Q: What does revPBE give for GeC (space group R3̄m) (remark: doubtful: it includes the strain energy of another functional's geometry)?
A: The formation enthalpy is 0.6 eV/atom.

Task: estimate the MS2 result for Li₄Ag₃NaS₄ (space group P4̄3m).
Answer: theoretical smallest direct gap 1.302 eV

Q: What does SevenNet-0 (machine-learned potential) give for Cu2PdH2 (space group I4/mmm)?
A: The bulk modulus B is 129 GPa.

Task: estimate the SevenNet-l3i5 (machine-learned potential) result for Zn₂CuO₃ (space group Imm2).
Answer: formation enthalpy -1.0 eV/atom

Task: estimate the DFT-PBE result for CoIrSi₂ (space group Pmn2₁).
Answer: mean atomic volume 13 Å3/atom

Q: What does rev-vdW-DF2 give for In₂SbF (space group P6̄m2) (remark: doubtful)?
A: The density of states N(E) averaged over approximately E_F ± 0.2 eV is 0.430 states/eV per atom.

Task: estimate the SevenNet-0 (machine-learned potential) result for hexagonal close-packed Nb.
Answer: mean atomic volume 19 Å3/atom
As measured, Nb (Im-3m) has a volume of 17.98 Å³/atom (diffraction).

Q: What does revPBE give for B2 NiMn (space group Pm-3m)?
A: The net magnetic moment μ is 2.2 Bohr magnetons per atom.

Q: What does RPBE give for rock-salt TaC (space group Fm-3m)?
A: The theoretical electronic band gap is 0.0 eV.

Task: estimate the DFT-PBEsol result for CoZn2O3 (space group Cm).
Answer: net magnetic moment μ 0.0 Bohr magnetons per atom

Q: What does PW91 give for HfSiC₂ (space group P4̄m2)?
A: The theoretical electronic band gap is 0.0 eV.

Q: What does DFT-PBE give for TbFe4Al8 (space group I4/mmm)?
A: The formation enthalpy is -0.4 eV/atom.

Task: estimate the DFT (LDA) result for GaCo₄Ge₃ (space group R3) (+2% biaxial strain in the (11-20) plane).
Answer: net magnetic moment μ 0.1 Bohr magnetons per atom

Task: estimate the DFT-PBEsol result for 6R-CaGe₂ (space group R3̄m).
Answer: DOS at the Fermi level 0.155 states/eV per atom

Q: What does DFT-PBE give for CrSb2 (space group Pnn2) (-3.6% uniaxial strain along [010], other dimensions held)?
A: The density of states N(E) averaged over approximately E_F ± 0.4 eV is 0.287 states/eV per atom and the largest on-site spin moment is 2.997 μB.
Measurements on unstrained CrSb2 (marcasite, Pnnm) find an ordered moment of 1.94 μB (for Cr, neutron diffraction).

Task: estimate the DFT-PBEsol result for Zn₂Mn₆CSe (space group P4/mmm) (remark: doubtful).
Answer: formation enthalpy 0.5 eV/atom

Q: What does GLLB-SC give for ZrHf₃O₈ (space group P4̄2m) (-2% uniaxial strain along [001])?
A: The effective mass of electrons is 1.09 m_e.

Q: What does PBE+D3(BJ) give for HfS3 (space group P21/m)?
A: The effective mass of electrons is 0.64 m_e.

Q: What does DFT (LDA) give for WO₂Cl (space group P4/mmm) (+1.6% biaxial strain in the (001) plane) (remark: doubtful)?
A: The a is 3.806 Å.

Task: estimate the PBE+D3(BJ) result for Al₂B₂N₃P (space group Pmm2).
Answer: effective mass of electrons 0.36 m_e

Task: estimate the DFT-PBE result for Ge₃C (space group P4̄m2) (+2.4% biaxial strain in the (110) plane).
Answer: density of states N(E) averaged over approximately E_F ± 0.2 eV 0.098 states/eV per atom

Task: estimate the PET-OMAD-S+D3(BJ) (machine-learned potential) result for AlScGa₂O₆ (space group P1) (+0.5% biaxial strain in the (100) plane).
Answer: strain energy per atom 0.371 meV/atom and mean in-plane stress σ_∥ (positive = tensile) 1.101 GPa

Q: What does DFT-PBEsol give for ReZnPb₂O₆ (space group Fm3̄m)?
A: The theoretical electronic band gap is 0.0 eV.

Task: estimate the PBE+U result for Ga₁₂NiGd₄ (space group Im3̄m).
Answer: net magnetic moment μ 0.0 Bohr magnetons per atom